First-principles data

With r2SCAN0+D4, we obtain for cubic Ag2O (sheared by +2.4% between the [001] and [110] axes) (remark: doubtful: the step to a band edge, which was taken from another method's bands, may not hold here) a calculated minimum vertical band gap of 2.109 eV. Experimentally, Ag2O (Pn-3m) has a band gap of 1.46 eV (p-type). With DFT-LDA, we obtain for ordered Sn0.5Ge0.5F4 in C2/m (uniaxial strain ε = +2% along [010]) an average volume per atom of 11.7 Å^3/atom. Calculations on Cu1 Fe2 Pd1 in P3m1 with PET-OMat-S (machine-learned potential) yield a min. optical phonon freq. at Γ (imag. as negative) of -83.20 cm-1. With GGA-PBEsol, we obtain for LiMg7 in P-6m2 (+1% biaxial strain in the (0001) plane) a min. optical phonon freq. at Γ (imag. as negative) of 97.60 cm-1. Calculations on Al3 In2 N7 Sc2 in R3m ((0001)-plane biaxial strain: +3%, cell clamped out of plane) with SevenNet-0 (machine-learned potential) yield a strain energy per atom of 25.16 meV atom⁻¹ and a direction-averaged in-plane stress σ_ip (positive for tension) of 12.05 GPa. With GFN1-xTB (tight binding), we obtain for hcp Ir in P6_3/mmc an average volume per atom of 15.4 Å^3/atom. When Ir (Fm-3m) is measured, the volume is 14.15 Å³/atom (diffraction). With GGA-PBEsol, we obtain for ordered Ge0.25Si0.75O2 in P2/m ((001) biaxial strain, ε = +3%) a CBM effective mass of 0.40 m₀. Calculations on CrFeAs in P-62m with DFT-LDA (remark: not the ground state) yield a near-Fermi-level density of states (DOS, window half-width ≈ 0.2 eV) of 1.161 states/eV per atom, a spin polarization near the Fermi level of 32.26 % and a largest on-site spin moment of 2.416 μB. Measurements on it find an ordered moment of 0.89 μB (single crystal, for Cr, 2.5 K, single-crystal neutron diffraction). With GGA-PBE, we obtain for C1 N2 Nb2 Ta1 in P-6m2 a near-Fermi-level density of states (DOS, window half-width ≈ 0.2 eV) of 0.406 states/eV per atom. With MACE-MPA-0 (machine-learned potential), we obtain for Sn1 Ti3 in Cmcm ((010) biaxial strain, ε = +2%) a strain energy per atom of 3.309 meV atom⁻¹ and a direction-averaged in-plane stress σ_ip (positive for tension) of 1.638 GPa. With GGA-PBE, we obtain for Al2 In1 P3 in Imm2 an average volume per atom of 22.5 Å^3/atom. With optB88-vdW, we obtain for Al2 B6 Fe1 in R-3m a net spin moment of 0.22 Bohr magnetons per atom. Calculations on Fe2 Ni2 Pt3 Rh1 in Cmmm with GGA-PBEsol yield a near-Fermi-level density of states (DOS, window half-width ≈ 0.2 eV) of 0.816 states/eV per atom, a spin polarization near the Fermi level of -29.32 % and a largest on-site spin moment of 3.072 μB. With DFT-LDA, we obtain for Cl2 Cu1 in P4/mmm an average volume per atom of 22.5 Å^3/atom. Experiment gives Cl2 Cu1 (C2/m) a volume of 21.92 Å³/atom (diffraction). With rSCAN, we obtain for ZnS in P63mc (started as P63mc (form 1)) (remark: doubtful: it includes the strain energy of another functional's geometry) a ΔH_f of -0.99 eV per atom. Measurements on ZnS (sphalerite, F-43m) find a formation enthalpy of -206 kJ/mol (298 K). With HSE06@PBE, we obtain for Ge2 Hf1 N4 O2 Si1 in P1 (uniaxial strain ε = +1% along [010]) a calculated minimum vertical band gap of 4.193 eV. With GGA-PBEsol, we obtain for spinel AgIn5S8 (remark: doubtful) a near-Fermi-level density of states (DOS, window half-width ≈ 0.4 eV) of 0.035 states/eV per atom. Calculations on Ge1 Ni2 Si1 Yb1 in I4mm with GGA-PBEsol yield a near-Fermi-level density of states (DOS, window half-width ≈ 0.2 eV) of 1.054 states/eV per atom. With GGA-PBE, we obtain for Al1 Li3 Sr1 Te4 in P-43m ((001) biaxial strain, ε = +1%) a hole effective mass (harmonic mean over directions) of 0.820 m₀, a strain energy per atom of 0.751 meV atom⁻¹ and a direction-averaged in-plane stress σ_ip (positive for tension) of 0.462 GPa. With PET-OMat-S (machine-learned potential), we obtain for Cu1 F4 Ni1 in Cmmm (uniaxial ε_[100] = +3%, ε_⊥ = 0) a strain energy per atom of 5.840 meV atom⁻¹ and a stress along the uniaxial loading direction (positive for tension) of 5.205 GPa. Calculations on Bi2 K3 O9 V1 in P4/mmm with GGA-PBEsol (remark: doubtful) yield a near-Fermi-level density of states (DOS, window half-width ≈ 0.4 eV) of 0.204 states/eV per atom and a spin polarization near the Fermi level of -34.75 %. Calculations on LiBi in P4/mmm with WC yield a near-Fermi-level density of states (DOS, window half-width ≈ 0.2 eV) of 0.320 states/eV per atom and an average v_F of 13.14 10⁵ m/s. With DFT-LDA, we obtain for Ge2 Mn1 Mo1 in P2_1 ((001)-plane biaxial strain: +2%, cell clamped out of plane) a near-Fermi-level density of states (DOS, window half-width ≈ 0.2 eV) of 0.670 states/eV per atom, a spin polarization near the Fermi level of 1.87 % and a largest on-site spin moment of 2.443 μB. With GGA-PBEsol, we obtain for Ba2ScNbO6 in P4/mmm (P4/mmm order with 67% unlike pairs) a mass density of 6.106 g cm⁻³ and a ⟨d_NN⟩ of 2.179 Å.